r2SCAN predicts that a nanosheet of InSbSeTe2 (+6% in-plane biaxial strain) has a frequency of the lowest Γ-point optical mode (negative values denote imaginary frequencies) of -50.24 cm^-1.
LDA gives L10 MnGa a net magnetization of 1.26 μ_B/atom.
HSE03 predicts that ZnTlGaO4 (R3m) (uniaxial [11-20] strain of +2%) has a theoretical band gap of 1.51 eV.
PBEsol gives GaInAsN (Pmm2) an average volume per atom of 18.6 Å^3/atom.
LDA predicts that SnSi5 (P2_1/m) has an average volume per atom of 21.9 Å^3/atom.
LDA predicts that LiFeSi2 (Cmcm) has an electronic density of states near the Fermi level (within about 0.2 eV) of 0.548 states/eV per atom.
PET-OMAD-S (machine-learned potential) predicts that chalcopyrite silver gallium sulfide (I-42d) has a relative total energy (Pmn21 phase taken as zero) of -93.40 meV/atom.
r2SCAN gives FeCoNi2 (F-43m) an electronic density of states near the Fermi level (within about 0.2 eV) of 0.998 states/eV per atom, an avg. Fermi velocity vF of 2.841 10⁵ m/s, a degree of spin polarisation around EF of -71.57 % and a largest atomic spin magnetic moment of 3.006 μ_B.
LDA predicts that zincblende aluminum phosphide (F-43m) has a theoretical direct gap Eg,dir of 3.205 eV. Experiment gives it a smallest direct gap of 3.6 eV (cubic, 4.2 K, at Γ point).
PBE gives CrAl3O6 (R3) (under 1.5 GPa) (remark: doubtful: the k-points may have missed a band edge, or a crossing of bands) an electron effective mass m* of 2.77 m0.
PBE predicts that ZrFe6Ge6 (P6/mmm) (shear strain of +4.5% between the [1-100] and [11-20] directions) has an electronic density of states near the Fermi level (within about 0.4 eV) of 0.859 states/eV per atom, a degree of spin polarisation around EF of -22.51 %, a largest atomic spin magnetic moment of 1.946 μ_B, an elastic strain energy of 5.580 meV/atom and a shear component of the stress tensor of 2.985 GPa. Measurements on unstrained ZrFe6Ge6 (P6/mmm) find an ordered moment of 1.96 μB (for Fe, 2 K, powder neutron diffraction).
PBEsol predicts that SrAl2TiO6 (P4/mmm) (lattice fixed to that of SrAl2HfO6) has a ⟨dNN⟩ of 1.968 Å and a mean distance between the titanium site and the 12 closest atoms of 2.481 Å.
LDA predicts that SnCdO2 (P4mm) (under 3 GPa) has an average volume per atom of 14.8 Å^3/atom.
PBE predicts that Pb2GeSn (P3m1) has an electronic density of states near the Fermi level (within about 0.2 eV) of 0.413 states/eV per atom.
r2SCAN predicts that BaSr2Hf3O9 (P-3m1) has a heat of formation of -3.73 eV/atom.
PBEsol gives TaW3 (Pm-3n) an average volume per atom of 16.5 Å^3/atom.
LDA predicts that InLiO (P4/mmm) (+0.5% biaxial strain in the (001) plane) has a frequency of the lowest Γ-point optical mode (negative values denote imaginary frequencies) of 77.20 cm^-1.
PBE gives Al2PAs (R3m) (on the lattice of Ga2PAs) a frequency of the lowest Γ-point optical mode (negative values denote imaginary frequencies) of 90.76 cm^-1, a one-third of the trace of the high-frequency dielectric tensor of 8.809, a n∞ (orientational average) of 2.968 and a birefringence Δn (ne − no) of -0.002.
LDA predicts that Au5Sn (R32) ((10-10) biaxial strain, ε = +0.8%) has an electronic density of states near the Fermi level (within about 0.2 eV) of 0.260 states/eV per atom and an average in-plane stress (tensile positive) of 1.460 GPa.
PBE gives Ruddlesden–Popper Sr4V3O10 ((001) biaxial strain, ε = +0.5%) a theoretical band gap of 0.00 eV.
PBEsol gives wurtzite AlN (P63mc) a frequency of the lowest Γ-point optical mode (negative values denote imaginary frequencies) of 235.6 cm^-1, a one-third of the trace of the high-frequency dielectric tensor of 4.532, a n∞ (orientational average) of 2.129 and a birefringence Δn (ne − no) of 0.051. Experimentally, it has an electronic permittivity of 4.6 and a refractive index of 2.1 (wurtzite, at 555 nm, 300 K).
rVV10 gives PdO8ICl (R3) a heat of formation of 0.00 eV/atom.
HSEsol predicts that copper(II) hexafluorotitanate (P-1) (lattice fixed to that of CuSnF6) has a largest atomic spin magnetic moment of 0.847 μ_B.
PBEsol gives β-nickel monoaluminide a single-crystal elastic constant C44 of 128.8 GPa, a Voigt-Reuss-Hill Poisson ratio ν_VRH of 0.301, a polycrystalline P-wave velocity of 6.757 km/s, a transverse acoustic velocity vT in polycrystalline form of 3.606 km/s and an elastic Debye temperature θD of 526.6 K. Experiment gives it a C44 of 112.1 GPa (B2) and a Poisson's ratio of 0.313 (polycrystal, 295 K).